Within HSE06, Al at the Pt position in Sc4RhPt2Pd (R-3m) (1 in 8) is found to have a DOS near EF (about ±0.4 eV) of 0.435 states/eV per atom.
A (010) film of Ta3Al (about 10 Å thick (on the ordered crystal's own axes)) was studied in LDA, where its work function Φ equals 4.98 eV.
SrPt2Zn4 (P42/mnm) was studied in r2SCAN, where its a-axis lattice constant equals 7.722 angstrom, its c-axis lattice parameter equals 4.145 angstrom, its ρ equals 9.932 g cm⁻³, its average distance from each atom to its closest neighbor equals 2.653 angstrom and its shortest interatomic distance equals 2.590 angstrom.
Within PBEsol, Ta substituting for V (site 1 of 3) in V5Ni (C2/m) (1 in 20) is found to have a DOS near EF (about ±0.4 eV) of 1.194 states/eV per atom.
Within PBEsol, Al3InO6 (C2/m) is found to have a calculated Eg of 1.31 eV.
Within optB86b-vdW, neutral antisite B on the Ni sublattice in Ni6BSn2 (Fm-3m) (36-atom cell, from the pure elements) (remark: doubtful: it includes the strain energy of another functional's geometry) is found to have a ΔEf of 1.11 eV.
Within CAM-B3LYP, Mo at the Cr position in SrMnCr2O8 (P-3) (1 in 6) (remark: not the ground state) is found to have a calculated largest eigenvalue gap in the neighborhood of the Fermi level of 5.308 eV, a calculated energy separation between the highest filled and lowest empty states of 5.308 eV, a M_tot per cell of 15 μB and a max. atomic spin moment ms of 4.261 μB.
Within r2SCAN, the Ti4Ag3(110) surface (I4/mmm) (10.2 Å film) is found to have an average distance from each atom to its closest neighbor of 2.791 angstrom, a separation of the film's two opposite outermost atomic planes of 8.164 angstrom and a shortest interatomic distance of 2.712 angstrom.
Within PBEsol+SOC, the (110) surface of CrIrAl2 (Fm-3m) (4.2 Å film) is found to have a surface energy γ of 2.05 J m⁻².
Sr2PtAuAl12 (I4/mmm) was studied in r2SCAN-L, where its V/N equals 20.0 Å³/atom.
Rh3Ga (Pm-3m) was studied in LDA, where its elastic stiffness constant C44 equals 120.6 GPa and its isotropic Poisson ratio (VRH) equals 0.387.
Within PET-OMat-S (machine-learned potential), PuTa2Rh9 (P-3m1) is found to have a polycrystalline shear wave velocity of 3.046 km s⁻¹ and a Debye temperature from elastic wave velocities of 408.5 K.
Within PBEsol+DMFT, a neutral Sr vacancy defect (site 2 of 2) in Sr3NbFe2O9 (P-3m1) (45-atom cell) is found to have a largest local d moment surviving at long times in the paramagnet of 4.198 μB and a highest instantaneous on-site magnetic moment of the d electrons of 4.296 μB.
Sb substituting for Zr in a sheet of ZrNbSe4 (1 in 6) was studied in HSE06, where its substitution energy equals 3.57 eV.
Within PBEsol, Cd at the Cu position in TiNiCuZn (F-43m) (1 in 8) is found to have a substitution energy of 0.89 eV.
A neutral Pd vacancy defect (next to 12 Pd) in Pd7Al (Fm-3m) (32-atom cell) was studied in r2SCAN, where its DOS near EF (about ±0.4 eV) equals 1.091 states/eV per atom.
Within WC, the elemental selenium(111) surface (Pm-3m) (16.1 Å film) is found to have a surface energy γ of 0.54 J m⁻². As measured, Se (P3121) has a mean surface energy of 0.291 J/m² (sessile drop).
Bi substituting for S (site 2 of 3) in La3CuSiS7 (P63) (1 in 14) was studied in r2SCAN, where its calculated largest eigenvalue gap in the neighborhood of the Fermi level equals 0.872 eV and its calculated energy separation between the highest filled and lowest empty states equals 0.028 eV.
Cr at the Cd position in cadmium(II) selenide (Fm-3m) (1 in 27) was studied in r2SCAN+rVV10 (remark: doubtful: the moment doesn't fit the electron count, so bands are partly filled on this k-mesh), where its calculated energy separation between the highest filled and lowest empty states equals 0.000 eV.
Te at the S position (site 4 of 4) in MgZn2S2Se (P3m1) (1 in 16) was studied in HISS, where its calculated largest eigenvalue gap in the neighborhood of the Fermi level equals 3.213 eV and its calculated energy separation between the highest filled and lowest empty states equals 3.213 eV.
SbI3Cl8 (P-1) was studied in HSE06@PBE, where its calculated largest eigenvalue gap in the neighborhood of the Fermi level equals 2.062 eV and its calculated energy separation between the highest filled and lowest empty states equals 2.062 eV.
Within HSE12+SOC, a sheet of BaSbSe2F (P21/c) (1 layer) is found to have a CBM depth below vacuum of 3.93 eV.
Within HSE06, Ba2SrCu3As3 (R32) is found to have a ΔHf of -0.91 eV per atom.
Within r2SCAN, zirconium digermanide (P21/m) is found to have a V/N of 18.2 Å³/atom. In experiments on ZrGe2 (Cmcm), the volume is 17.78 Å³/atom (diffraction).
V substituting for Sc (site 3 of 3) in Sc5O2 (P-1) (1 in 20) was studied in PET-OMAD-S (machine-learned potential), where its substitution energy equals 1.37 eV.
RhCu (I41/amd) was studied in PBEsol, where its V/N equals 12.5 Å³/atom.
Within HSE06, Br at the O position (next to 1 Fe) in K2NaFeO3 (Cmme) (1 in 12) is found to have a substitution energy of 1.19 eV.
Hf3Ru2NiGa2Al (Amm2) was studied in r2SCAN, where its ρ equals 11.04 g cm⁻³, its average distance from each atom to its closest neighbor equals 2.593 angstrom, its a-axis lattice constant equals 3.281 angstrom, its lattice constant b equals 12.34 angstrom, its c-axis lattice parameter equals 7.149 angstrom and its average nearest-neighbor distance around Hf (CN = 13) equals 2.939 angstrom.
Within r2SCAN, a neutral Pt vacancy defect in PtAgF6 (R-3) (32-atom cell) is found to have an average outward relaxation of the first-neighbor shell around the defect of 0.313 angstrom and a largest displacement of a host atom of 0.400 angstrom.
the CaSn2(11-20) surface (R-3m) (11.1 Å film) was studied in HSE06, where its DOS near EF (about ±0.2 eV) equals 0.524 states/eV per atom.
Au substituting for Cu (site 2 of 2) in Co3AgCu (Pm) (1 in 8) was studied in GAM, where its DOS near EF (about ±0.4 eV) equals 1.062 states/eV per atom, its spin polarization near the Fermi level equals -74.96 %, its M_tot per cell equals 42.84 μB and its max. atomic spin moment ms equals 1.883 μB.
Within HISS, the Cs2CaClI3(100) surface (Immm) (10.7 Å film) is found to have a calculated lowest direct band-gap energy E_dir of 5.220 eV.